First-principles data

NaYC₂O₆ (C2) | MACE-MPA-0 (machine-learned potential) | atomic volume: 12.5 A^3/atom
Al₃Ga₄As₇ (R3m) | PET-MAD-S 1.6 (machine-learned potential) | atomic volume: 22.9 A^3/atom
TaVSe₅ (Pmn2₁) | GGA-PBE | atomic volume: 34.9 A^3/atom
LaScAl2O6 (P-3m1), +1% biaxial strain in the (10-10) plane | PET-OMat-S (machine-learned potential) | atomic volume: 12.2 A^3/atom
WAsI (P6̄m2) | DFT-LDA | atomic volume: 20.7 A^3/atom
HfSnS₂Se₂ (P3m1), -2.25% uniaxial strain along [11-20] | rVV10 | atomic volume: 24.8 A^3/atom
Pb2SSe (P4/mmm), +2.4% biaxial strain in the (001) plane | GGA-PBE | atomic volume: 29.8 A^3/atom
ordered In₀.₅Al₀.₅N (P6̄m2) | GGA-PBE | atomic volume: 13.0 A^3/atom
P₂WO₈ (Pnnm) | GGA-PBE | atomic volume: 14.0 A^3/atom
MnP-type CrP | r2SCAN meta-GGA | atomic volume: 12.0 A^3/atom; vs experiment: volume = 12.47 Å³/atom (diffraction)
C15 TaV₂, +3.6% biaxial strain in the (001) plane | GGA-PBE | atomic volume: 15.6 A^3/atom; vs experiment: unstrained TaV2 (Fd-3m): volume = 15.29 Å³/atom (diffraction)
InBP2 (R3m), +1% biaxial strain in the (0001) plane | PET-MAD-S 1.6 (machine-learned potential) | atomic volume: 18.4 A^3/atom
pyrochlore Cd₂Sb₂O₇, +2% uniaxial strain along [001] | GGA-PBEsol | atomic volume: 12.6 A^3/atom
Ca₆AuIn (C2/m) | GGA-PBE | atomic volume: 34.2 A^3/atom
wurtzite ZnS | PBE+D3(BJ) | atomic volume: 19.5 A^3/atom; vs experiment: volume = 19.81 Å³/atom (diffraction)
WSnSe₂Te₂ (P3m1) | rVV10 | atomic volume: 27.1 A^3/atom
cubic perovskite PbSnO₃ | PET-OMat-S (machine-learned potential) | atomic volume: 14.1 A^3/atom; vs experiment: PbSnO3 (Fd-3m): volume = 15.39 Å³/atom (diffraction)
SrPbTiSnO6 (Pmm2), +1.5% biaxial strain in the (001) plane | MACE-MPA-0 (machine-learned potential) | atomic volume: 13.7 A^3/atom
ordered Sn₀.₁₂₅Ge₀.₆₂₅Si₀.₂₅ (P3m1), -0.5% uniaxial strain along [0001] | GFN1-xTB (tight binding) | atomic volume: 24.5 A^3/atom
Mg₁₀Al₃Tl (Cm) | PET-MAD-S 1.6 (machine-learned potential) | atomic volume: 21.6 A^3/atom
Li2NiIn (F-43m), -1.2% biaxial strain in the (111) plane | DFT-LDA | atomic volume: 13.5 A^3/atom
ordered W₀.₇₅Mo₀.₂₅S₂ (P6̄m2) | SevenNet-0+D3(BJ) (machine-learned potential) | atomic volume: 17.3 A^3/atom
chalcopyrite MgSiN₂, +1% uniaxial strain along [001] | revPBE | atomic volume: 11.1 A^3/atom
Au₂GeS₃ (Imm2) | GGA-PBEsol | atomic volume: 21.4 A^3/atom